First-principles data

Formula & Space group & System & Functional & Remark & Result & lab value \\
\hline
urea phase IV (CH$_{4}$N$_{2}$O) & - & pressurized to 2 GPa & TASK & - & hole mass (harmonic mean over directions) 3.990 m_e & - \\
Sr3V2O8 & C2 & -0.8% biaxial strain in the (001) plane & SOGGA11 & doubtful & hole mass (harmonic mean over directions) 2.851 m_e & - \\
NiAs-type MgTe & P63/mmc & +1% uniaxial strain along [11-20] & MS2 & - & calculated band gap 1.12 eV & unstrained MgTe (zincblende, F-43m): band gap 3.4 eV (direct, low temperature) \\
MgHgZnTe$_{3}$ & Imm2 & - & DFT-HSE06 & - & longest distance from Mg to its first shell of neighbours 2.792 Å & - \\
SrZrSbPO$_{8}$ & Cm & - & vdW-DF3-opt1 & doubtful & hole mass (harmonic mean over directions) 4.396 m_e & - \\
C$_{14}$H$_{8}$N$_{2}$Se$_{3}$ & Pca2$_{1}$ & pressurized to 8 GPa & rVV10 & - & volume 9.5 Å³/atom & C14H8N2Se3 (Pca21) at ambient pressure: volume 12.67 Å³/atom (296 K, diffraction) \\
Cr3Si-type Mo$_{3}$Pt & - & -2% equibiaxial strain in (001) & DFT-r2SCAN & - & density of states within about 0.2 eV of the Fermi level 0.958 states/eV per atom; energy relative to the unstrained cell 23.07 meV/atom; mean in-plane stress, positive in tension -12.43 GPa & - \\
Nb4Ni3Rh & Pmmm & - & DFT (LDA) & - & density of states within about 0.2 eV of the Fermi level 0.890 states/eV per atom & - \\